DFT results

crystal & symmetry & case & theory & remark & result & experimental value \\
\hline
CrPt$_6$Au & P4/mmm, No. 123 & spins alternating (001) planes & r²SCAN & - & near-Fermi-level density of states (DOS, window half-width ≈ 0.4 eV) 1.009 states/eV per atom; largest atomic spin magnetic moment 3.043 μB & - \\
CaY3Al8 & R3m & - & GGA-PBEsol & - & near-Fermi-level density of states (DOS, window half-width ≈ 0.4 eV) 0.543 states/eV per atom & - \\
C$_{12}$H$_8$N$_2$Te$_4$ & P$\bar{1}$, No. 2 & at 0.5 GPa & r²SCAN & - & near-Fermi-level density of states (DOS, window half-width ≈ 0.4 eV) 0.084 states/eV per atom & - \\
Zr6CN4O & C2 & +3% biaxial strain in the (001) plane & r2SCAN+SOC & - & near-Fermi-level density of states (DOS, window half-width ≈ 0.4 eV) 0.301 states/eV per atom & - \\
CrGaBr$_2$F & P4/mmm, No. 123 & no spin & r²SCAN & - & near-Fermi-level density of states (DOS, window half-width ≈ 0.4 eV) 0.986 states/eV per atom & - \\
In5Te6 & C2/m & - & HSE & - & near-Fermi-level density of states (DOS, window half-width ≈ 0.4 eV) 0.264 states/eV per atom & - \\
MnIrPt$_6$ & I4/mmm, No. 139 & +2.4% biaxial strain in the (001) plane & r²SCAN & - & near-Fermi-level density of states (DOS, window half-width ≈ 0.4 eV) 1.004 states/eV per atom; largest atomic spin magnetic moment 4.289 μB; strain energy E$_s$ 15.52 meV/atom; mean biaxial stress (tension positive) 6.492 GPa & - \\
In4Sn4Bi3Sb & P-43m & at 1.5 GPa & HSE & doubtful & near-Fermi-level density of states (DOS, window half-width ≈ 0.4 eV) 0.234 states/eV per atom & - \\
NpNi$_2$Ge$_2$ & P4/mmm, No. 123 & +1% uniaxial strain along [001] & r²SCAN & - & near-Fermi-level density of states (DOS, window half-width ≈ 0.4 eV) 1.101 states/eV per atom; degree of spin polarisation around E$_F$ -3.24 %; largest atomic spin magnetic moment 3.603 μB; strain energy E$_s$ 0.639 meV/atom; uniaxial stress σ (positive in tension) 0.959 GPa & - \\
ordered ScHf$_{0.5}$Zr$_{1.5}$Al$_3$ & P1, No. 1 & - & GGA-PBEsol & doubtful: it relaxed to a cell whose proportions differ from the given one's by over 8% & near-Fermi-level density of states (DOS, window half-width ≈ 0.4 eV) 0.764 states/eV per atom; total energy with respect to the Imm2 configuration with 33% unlike-atom pairs -2.703 meV/atom & - \\
TaSn$_4$S$_{10}$ & P$\bar{3}$m1, No. 164 & - & HSE & - & near-Fermi-level density of states (DOS, window half-width ≈ 0.4 eV) 0.107 states/eV per atom & - \\
MnB$_2$ & P6/mmm, No. 191 & -1.2% uniaxial strain along [0001] & rVV10+SOC & - & near-Fermi-level density of states (DOS, window half-width ≈ 0.4 eV) 0.285 states/eV per atom; largest atomic spin magnetic moment 2.082 μB; maximum absolute site-resolved orbital moment m$_{orb}$ 0.008 μB & unstrained MnB2 (P6/mmm): ordered moment = 2.6 μB (powder, for Mn, neutron diffraction) \\